Simulation summary

When GeIn$_2$O$_7$Si [Cm] (-1% biaxial strain in the (001) plane) is calculated with MACE-MPA-0 (machine-learned potential), the elastic strain energy is 1.305 meV per atom and the average in-plane stress (tensile positive) is -1.604 GPa. We ran PBE+D3(BJ) on MoNbS$_8$Ti$_2$ [P$\bar{6}$m2] (+1.6% uniaxial strain along [11-20], other dimensions held) and found that its mean NN distance is 2.427 Å, its smallest first-neighbour distance of niobium is 2.456 Å and its maximum first-shell bond length around niobium is 2.466 Å. Measurements on NbRh (Pmma) find a volume of 15.25 Å³/atom (diffraction). When NbRh [Pmma] is calculated with CHGNet 0.3.0 (machine-learned potential), the atomic volume is 16.2 Å^3/atom. When C$_8$HfSi$_7$ [P3m1] is calculated with PET-OMat-S (machine-learned potential), the min. optical phonon freq. at Γ (imag. as negative) is -71.82 1/cm. We ran optB88-vdW on Ge$_2$Te$_5$Y$_2$ [P3m1] (P3m1 order with 43% unlike pairs) (remark: doubtful: it includes the strain energy of another functional's geometry) and found that its energy difference ΔE with respect to the P$\bar{3}$m1 arrangement having 29% dissimilar-atom pairs is 11.65 meV per atom. We ran PBEsol on Co$_3$Mn$_3$N$_2$Ni$_2$ [P$\bar{4}$m2] and found that its atomic volume is 10.0 Å^3/atom. When AlGaNi$_2$ [Fm$\bar{3}$m] is calculated with vdW-DF-cx (remark: without LO-TO splitting), the highest optical phonon frequency at Γ is 310 1/cm. When Na2H3 [R-3c] is calculated with PBEsol, the atomic volume is 13.2 Å^3/atom. When CoCu$_3$ [R$\bar{3}$m] is calculated with EAM (force field), the elastic constant C$_{44}$ is 44.61 GPa, the isotropic Poisson ratio (VRH) is 0.324, the v$_L$ (polycrystal) is 4.812 km/s, the transverse elastic wave velocity in the polycrystal is 2.457 km/s and the Debye temperature from elastic constants is 361.5 K. When HfZrN2 [Amm2] is calculated with PET-OMat-S (machine-learned potential), the atomic volume is 11.9 Å^3/atom. We ran r2SCAN on a two-dimensional (2D) nanosheet of GaInSe$_2$ (remark: doubtful) and found that its VBM depth below vacuum is 6.27 eV. When Ga$_2$PSb [P$\bar{4}$m2] is calculated with PET-OMat-S (machine-learned potential), the Hill shear modulus is 36.05 GPa, the polycrystalline Young's modulus (Hill) is 88.98 GPa, the elastic constant C$_{11}$ is 114.3 GPa, the elastic constant C$_{12}$ is 17.32 GPa, the elastic constant C$_{13}$ is 37.06 GPa and the elastic constant C$_{33}$ is 90.55 GPa.